{"formula": "ScAu₂", "sg": "#139", "xc": "PBE+D3", "volume per atom [Å³ per atom]": 17.9}
{"formula": "hexagonal MnPtGa", "experiment": "volume 15.08 Å³/atom (diffraction)", "xc": "r2SCAN0", "volume per atom [Å³ per atom]": 15.4}
{"formula": "EuF3", "sg": "Pnma", "experiment": "volume 12.74 Å³/atom (diffraction)", "xc": "r2SCAN+rVV10", "volume per atom [Å³ per atom]": 12.6}
{"formula": "TmAu3", "sg": "Pmmn", "experiment": "volume 18.83 Å³/atom (diffraction)", "xc": "RPBE", "volume per atom [Å³ per atom]": 20.3}
{"formula": "Ti₅Ge₃", "sg": "#193", "experiment": "volume 16.06 Å³/atom (diffraction)", "xc": "HSEsol", "volume per atom [Å³ per atom]": 15.4}
{"formula": "Ta4AlC3", "sg": "P63/mmc", "experiment": "volume 12.64 Å³/atom (293 K, diffraction)", "xc": "r²SCAN", "volume per atom [Å³ per atom]": 12.7}
{"formula": "TlBiS2", "sg": "R-3m", "experiment": "volume 26.59 Å³/atom (295 K, diffraction)", "xc": "r2SCAN+rVV10", "volume per atom [Å³ per atom]": 26.8}
{"formula": "scheelite-type BaMoO4", "sg": "I41/a", "experiment": "volume 16.67 Å³/atom (298 K, diffraction)", "xc": "PBE0", "volume per atom [Å³ per atom]": 16.8}
{"formula": "Ni2TaAl", "sg": "Fm-3m", "xc": "r2SCAN+rVV10", "volume per atom [Å³ per atom]": 13.0}
{"formula": "H₃PO₄", "sg": "#14", "experiment": "volume 9.01 Å³/atom (295 K, diffraction)", "xc": "PBE0", "volume per atom [Å³ per atom]": 11.1}
{"formula": "Ba4B11O20F", "sg": "Cmc21", "experiment": "volume 12.04 Å³/atom (296 K, diffraction)", "xc": "r2SCAN+D3", "volume per atom [Å³ per atom]": 12.0}
{"formula": "Ru2Ge3", "sg": "P-4c2", "experiment": "volume 14.76 Å³/atom (diffraction)", "xc": "GGA-PBE", "volume per atom [Å³ per atom]": 15.7}
{"formula": "face-centered cubic Pd", "experiment": "volume 14.75 Å³/atom (diffraction)", "xc": "HSE06", "volume per atom [Å³ per atom]": 14.9}
{"formula": "GdRh2", "sg": "Fd-3m", "xc": "BLYP", "volume per atom [Å³ per atom]": 19.0}
{"formula": "fluorite-type CoSi2", "sg": "Fm-3m", "experiment": "volume 12.87 Å³/atom (diffraction)", "xc": "r2SCAN+D3", "volume per atom [Å³ per atom]": 12.3}
{"formula": "orthorhombic LaInO₃", "sg": "#62", "experiment": "volume 13.97 Å³/atom (295 K, diffraction)", "xc": "r²SCAN", "volume per atom [Å³ per atom]": 14.1}
{"formula": "HgSO₄", "sg": "#31", "experiment": "volume 12.65 Å³/atom (diffraction)", "xc": "MACE-MPA-0 (a learned potential that was trained on PBE), at its own relaxed structure and not DFT's", "volume per atom [Å³ per atom]": 13.8}
{"formula": "Nb₃Se₅Cl₇", "sg": "#11", "experiment": "volume 24.81 Å³/atom (diffraction)", "xc": "revTPSS", "remark": "it relaxed far from the starting structure", "volume per atom [Å³ per atom]": 31.5}
{"formula": "CsGeB₃O₇", "sg": "#33", "experiment": "volume 13.69 Å³/atom (293 K, diffraction)", "xc": "GGA-PBEsol", "volume per atom [Å³ per atom]": 13.8}
{"formula": "Pd₂ZrIn", "sg": "#225", "xc": "AM05", "volume per atom [Å³ per atom]": 17.4}
{"formula": "A15 Ti3Ir", "sg": "Pm-3n", "experiment": "volume 15.64 Å³/atom (diffraction)", "xc": "r2SCANh", "volume per atom [Å³ per atom]": 15.6}
{"formula": "rock salt EuSe", "experiment": "volume 29.66 Å³/atom (diffraction)", "xc": "r2SCAN+D4", "volume per atom [Å³ per atom]": 28.4}
{"formula": "strontiofluorite (SrF₂)", "experiment": "volume 15.54 Å³/atom (diffraction)", "xc": "SCAN", "volume per atom [Å³ per atom]": 15.9}
{"formula": "vysotskite (PdS)", "experiment": "volume 17.07 Å³/atom (diffraction)", "xc": "HSEsol", "volume per atom [Å³ per atom]": 16.7}